Calculated properties

BaCaMnTe3 (space group Cmcm), Sb substituting for Te (6-fold site), 1 in 18
functional: SevenNet-0 (machine-learned potential)
remark: not the ground state
energy of substitution: 1.3 eV

Ta$_{2}$Mo$_{2}$C$_{3}$(010) (space group C2/m, monoclinic), 7.7 Å thick film
functional: DFT-r2SCAN
average nearest-neighbour interatomic distance: 2.083 Å
separation of the film's two opposite outermost atomic planes: 6.336 Å
minimum interatomic distance: 2.013 Å

Mg$_{2}$B(11$\bar{2}$0) (space group P$\bar{3}$m1, trigonal), 7.8 Å thick film
functional: DFT-HSE06
E$_{vac}$ − E$_{F}$: 3.8 eV

Y2Cu2O5 (space group C2/m)
functional: PBEsol+DMFT
remark: doubtful: the run may have ended in a false, metastable or unconverged electronic or spin state
largest persistent d-electron local moment in the paramagnet: 0.539 Bohr magnetons
maximum equal-time d-shell moment: 0.868 Bohr magnetons
quasiparticle mass enhancement factor m*/m$_{b}$: 5.373

MnW$_{2}$B$_{4}$ (space group Immm, orthorhombic)
functional: DFT-PBEsol
density of states within about 0.4 eV of the Fermi energy: 0.456 states/eV per atom
spin polarization ratio near the Fermi energy: -0.19 %
max. atomic spin moment m$_{s}$: 1.805 Bohr magnetons

Si$_{5}$C$_{7}$ (space group Pmm2, orthorhombic), Si$_\text{C}^{0}$ (site 6 of 7), 48-atom supercell
functional: DFT-r2SCAN
average outward movement of the atoms coordinating the defect site: 0.213 Å
largest displacement of a host atom: 0.247 Å

In2Al2BAs5 (space group Cm)
functional: DFT-r2SCAN
effective mass of electrons: 0.33 mₑ

U$_{2}$Co$_{2}$Sn (space group P4/mbm, tetragonal)
functional: rVV10
remark: doubtful
formation energy from the elements: -0.3 eV per atom

Zr$_{8}$Ga$_{4}$CN$_{3}$ (space group P$\bar{3}$m1, trigonal), V$_\text{N}^{0}$ (site 2 of 2), 48-atom cell, chemical potentials of the pure elements
functional: r2SCAN+rVV10
energy of formation: 4.9 eV

Mg$_{8}$Ru$_{3}$RhIr$_{2}$Au$_{2}$ (space group Pm, monoclinic)
functional: DFT-PBEsol
energy relative to the composition-weighted average of Mg$_{4}$Rh$_{2}$IrAu and Mg$_{4}$Ru$_{2}$IrAu in their R$\bar{3}$m forms: 0.196 meV per atom

Zr$_{6}$N$_{6}$Te$_{2}$S (space group P$\bar{3}$1m, trigonal)
functional: WC
remark: doubtful: it includes the strain energy of another functional's geometry
formation energy from the elements: -1.8 eV per atom

In$_{6}$GaNAs$_{6}$ (space group P1, triclinic), V$_\text{As}^{0}$ (site 5 of 6), 42-atom cell, chemical potentials of the pure elements
functional: DFT-r2SCAN
remark: doubtful: it includes the strain energy of another functional's geometry
energy of formation: 1.8 eV

AuPd2InSn2 (space group P-3m1), (11-20) surface, 4.6 Å film
functional: r2SCAN+SOC
density of states within about 0.2 eV of the Fermi energy: 0.417 states/eV per atom

D022 VPt3 (space group I4/mmm)
functional: LDA+SOC
density of states within about 0.4 eV of the Fermi energy: 1.031 states/eV per atom
max. atomic spin moment m$_{s}$: 0.286 Bohr magnetons
magnitude of the largest atomic orbital magnetic moment: 0.037 Bohr magnetons
experimental value: VPt3 (phase not stated): ordered moment = 1 μB (for V, 1.7 K, atomically ordered)

K$_{5}$AuP$_{2}$(11$\bar{2}$0) (space group R$\bar{3}$m, rhombohedral), 5.6 Å thick film
functional: vdW-DF2
remark: doubtful: it includes the strain energy of another functional's geometry
E$_{surf}$: 0.4 J m⁻²

Cu$_{3}$GeO$_{4}$, (010)-oriented slab, ≈11-Å-thick layer with the outermost O substituted by Se, indices in the ordered crystal's lattice basis
functional: DFT-PBEsol
average nearest-neighbour interatomic distance: 1.903 Å
z$_{max}$ − z$_{min}$ of the atomic positions: 11.05 Å
nearest-neighbor distance between a substituted site and the rest of the film: 2.271 Å

CdS (space group P4$_{2}$/mnm, tetragonal)
functional: DFT-PBEsol
remark: doubtful
Hill-averaged Poisson ratio: 0.410
experimental value: CdS (P63mc): Poisson's ratio = 0.364 (isotropic average of measured elastic constants)

ordered Zr$_{1.5}$Ti$_{0.5}$B (space group Cm, monoclinic)
functional: DFT-r2SCAN
V/N: 16 Å3/atom

In$_{7}$AsSb$_{6}$ (space group I$\bar{4}$m2, tetragonal), Hg$_\text{In}$ (site 2 of 4), 1/14 substitution
functional: DFT-HSE06
remark: doubtful: it includes the strain energy of another functional's geometry
energy of substitution: 1.0 eV

Sc6WSb2 (space group P31m), neutral Sc vacancy (11-fold site), 27-atom cell
functional: vdW-DF3-opt1
calculated electronic gap between occupied and empty levels: 0.000 eV

HfRh$_{2}$Ga (space group I4/mmm, tetragonal), V$_\text{Hf}^{0}$, 32-atom cell, chemical potentials of the pure elements
functional: r2SCAN+SOC
energy of formation: 3.7 eV

ordered Mg$_{6}$ZnIn$_{0.5}$Ga$_{1.5}$ (space group P$\bar{6}$, hexagonal)
functional: DFT-PBEsol
formation energy from the elements: -0.1 eV per atom

MgTiIrGa (space group F$\bar{4}$3m, cubic)
functional: DFT-PBEsol
C$_{44}$: 115.9 GPa
Hill-averaged Poisson ratio: 0.333

InGa$_{2}$P$_{3}$(100) (space group C2/m, monoclinic), 6.0 Å thick film
functional: DFT (LDA)
remark: doubtful: it includes the strain energy of another functional's geometry
E$_{surf}$: 0.9 J m⁻²